First-principles data

formula	symmetry	case	theory	result	experimental value
ordered Ga0.5Al0.5	R-3m, No. 166	-	LDA	density of states within about 0.2 eV of the Fermi level 0.409 states/eV per atom; mean Fermi velocity 13.77 10⁵ m/s	-
Zn3Bi2	Pn-3m, No. 224	-	PBEsol	density of states within about 0.2 eV of the Fermi level 0.289 states/eV per atom	-
ThOs2Si2	I4/mmm, No. 139	under uniaxial strain of -1.5% in the [001] direction	LDA	density of states within about 0.2 eV of the Fermi level 0.502 states/eV per atom	-
TiNiAl4	Amm2, No. 38	-	PBE	density of states within about 0.2 eV of the Fermi level 0.540 states/eV per atom	-
TaMo2WAs6	Cm, No. 8	under uniaxial strain of +3% in the [010] direction, other dimensions fixed	PBEsol	density of states within about 0.2 eV of the Fermi level 0.431 states/eV per atom; energy relative to the unstrained cell 8.645 meV/atom; uniaxial stress, positive in tension 5.557 GPa	-
LiIr2Sn	Fm-3m	-	r²SCAN	density of states within about 0.2 eV of the Fermi level 0.245 states/eV per atom; mean Fermi velocity 10.27 10⁵ m/s	-
D022 Mn3Ga	-	under uniaxial strain of +2% in the [100] direction	PBEsol	density of states within about 0.2 eV of the Fermi level 0.848 states/eV per atom; mean Fermi velocity 2.809 10⁵ m/s; spin polarisation near the Fermi level -48.02 %; largest spin moment on one atom 2.489 μB; energy relative to the unstrained cell 0.711 meV/atom; uniaxial stress, positive in tension 1.122 GPa	unstrained Mn3Ga (I4/mmm): ordered moment = 2 μB (powder, for Mn, neutron diffraction)
CrSeTe	P3m1, No. 156	-	rev-vdW-DF2	density of states within about 0.2 eV of the Fermi level 0.525 states/eV per atom; mean Fermi velocity 4.316 10⁵ m/s; spin polarisation near the Fermi level 55.57 %; largest spin moment on one atom 2.581 μB	-